1. hexagonal PdAu3 (P6_3/mmc), with the lattice vectors of Au3Cu: PBEsol+SOC density of states within about 0.2 eV of the Fermi level 0.330 states/eV per atom
2. orthorhombic FeB (Cmcm): HSE06 (remark: doubtful: the run may have ended in a false, metastable or unconverged electronic or spin state) density of states within about 0.2 eV of the Fermi level 0.300 states/eV per atom, spin polarisation near the Fermi level -15.94 %, largest spin moment on one atom 2.825 μB [lab value: FeB (Pnma): ordered moment 1.1 μB (for Fe, 4 K, magnetisation)]
3. tetragonal CuNiZr (I4mm): r2SCAN density of states within about 0.2 eV of the Fermi level 0.414 states/eV per atom, mean Fermi velocity 4.716 10⁵ m/s
4. CsCl-type AlFe: r2SCAN density of states within about 0.2 eV of the Fermi level 1.060 states/eV per atom, mean Fermi velocity 3.056 10⁵ m/s, spin polarisation near the Fermi level -82.54 %, largest spin moment on one atom 0.893 μB [lab value: ordered moment 0 μB (for Fe)]